orthorhombic S (Pnnm, orthorhombic); PET-OMAD-S+D3(BJ) (machine-learned potential); V/N: 22.3 Å³ per atom; vs observed: volume = 26.05 Å³/atom (diffraction)
4H-SiC, ε$_{biax}$ = -2.4% in the (0001) plane; DFT-PBEsol; out-of-plane strain ε$_{⊥}$ for the (0001) orientation: 0.532 %
hexagonal Sc$_{6}$FeSb$_{2}$ (P$\bar{6}$2m, hexagonal); r²SCAN+rVV10; density of electronic states g(E) within roughly 0.2 eV on either side of the Fermi level: 0.906 states/eV per atom
LiNbNCl (P-6m2), +0.8% biaxial strain in the (0001) plane; r²SCAN+D3(BJ); V/N: 13.2 Å³ per atom
tetragonal Mn$_{2}$CuAuIn$_{8}$ (P422, tetragonal); DFT-PBE; unit-cell edge length a: 6.748 angstrom; c lattice constant: 5.595 angstrom; calculated density: 8.402 g/cm^3; average nearest-neighbor distance: 2.817 angstrom
C, 2D sheet, biaxially strained in plane by +1.6%; WC (remark: without LO-TO splitting); maximum zone-center phonon frequency (no LO-TO splitting): 1495 cm⁻¹
hexagonal AlB$_{3}$As$_{4}$ (P$\bar{6}$m2, hexagonal); DFT-r2SCAN; average electron effective mass: 0.32 m_0
B2 RhAl (Pm-3m); DFT-PBE; density of electronic states g(E) within roughly 0.2 eV on either side of the Fermi level: 0.278 states/eV per atom; average Fermi velocity: 5.488 10⁵ m/s; Hill-averaged shear modulus G$_{H}$: 92.66 GPa; E$_{Hill}$: 239.8 GPa; C$_{11}$: 290.2 GPa; C$_{12}$: 146.1 GPa
niccolite (NiAs); DFT-r2SCAN; V/N: 14.1 Å³ per atom; vs observed: volume = 14.07 Å³/atom (diffraction)
hexagonal SrPbP (P$\bar{6}$m2, hexagonal), at a pressure of 4 GPa; DFT-PBE; unit-cell edge length a: 4.787 angstrom; c lattice constant: 4.121 angstrom; calculated density: 6.616 g/cm^3; average nearest-neighbor distance: 2.991 angstrom; minimum first-shell coordination distance d$_{min}$ of P: 2.764 angstrom; longest P–X distance (X = first-shell neighbor): 2.764 angstrom
rhombohedral AuCuCl$_{2}$ (R3m, rhombohedral), at a pressure of 1.5 GPa; DFT-PBE; unit-cell edge length a: 3.653 angstrom; c lattice constant: 22.13 angstrom; calculated density: 6.456 g/cm^3; average nearest-neighbor distance: 2.284 angstrom
tetragonal BaAl$_{2}$TiO$_{6}$ (P4/mmm, tetragonal); MACE-MPA-0 (machine-learned potential); compression modulus: 171 GPa
tetragonal PbCuO$_{2}$ (P4/nmm, tetragonal), ε$_{biax}$ = -0.8% in the (001) plane; DFT (LDA); V/N: 14.4 Å³ per atom
TiBr2 (Fm-3m); SevenNet-l3i5 (machine-learned potential); V/N: 25.6 Å³ per atom
orthorhombic ordered Ge$_{0.25}$Si$_{0.75}$O$_{2}$ (Cmmm, orthorhombic), ε$_{biax}$ = +1.5% in the (001) plane; DFT-PBEsol; unit-cell edge length a: 6.074 angstrom; b-axis length: 6.124 angstrom; c lattice constant: 5.433 angstrom; calculated density: 4.682 g/cm^3; average nearest-neighbor distance: 1.780 angstrom; minimum first-shell coordination distance d$_{min}$ of Si: 1.763 angstrom
WMo2 (P-3m1), +2.4% uniaxial strain along [0001]; PET-OMAD-S (machine-learned potential) (remark: without LO-TO splitting); maximum zone-center phonon frequency (no LO-TO splitting): 233 cm⁻¹
monoclinic ordered Hf$_{0.25}$Ti$_{0.75}$O$_{2}$ (Cm, monoclinic), ε$_{biax}$ = -1.5% in the (001) plane; DFT-PBE; harmonic average of the effective mass of holes over crystal directions: 1.498 m_0; total energy per atom referenced to zero strain: 4.670 meV/atom; mean in-plane stress (negative in compression): -3.884 GPa
L12 Pd$_{3}$Au; EAM (force field) (remark: without LO-TO splitting); maximum zone-center phonon frequency (no LO-TO splitting): 190 cm⁻¹
tetragonal Sn$_{2}$P (I4$_{1}$/amd, tetragonal); PBE+D3(BJ); E$_{f}$: 0.02 eV atom⁻¹
rhombohedral CuZn (R$\bar{3}$m, rhombohedral), ε$_{biax}$ = +2.25% in the (0001) plane; DFT-PBEsol; out-of-plane strain ε$_{⊥}$ for the (0001) orientation: -1.369 %
Mg5STe4 (R3m); DFT-HSE06; calculated bandgap: 2.71 eV
monoclinic ordered CuAsS$_{1.5}$Te$_{0.5}$Se (Cm, monoclinic); PET-OMAD-S (machine-learned potential) (remark: without LO-TO splitting); maximum zone-center phonon frequency (no LO-TO splitting): 350 cm⁻¹
hexagonal Hf$_{2}$S (P6$_{3}$/mmc, hexagonal); DFT-PBEsol (remark: doubtful: the average over energy may be far from the value at the Fermi level itself, and can even change the other way); density of electronic states g(E) within roughly 0.2 eV on either side of the Fermi level: 0.409 states/eV per atom
TiPt$_{2}$S$_{2}$Se$_{4}$, 2D sheet, +2% uniaxial strain along the shortest lattice vector; GFN1-xTB (tight binding); harmonic average of the effective mass of holes over crystal directions: 1.010 m_0; total energy per atom referenced to zero strain: 1.869 meV/atom; 2D uniaxial stress σ (positive in tension): 0.827 N/m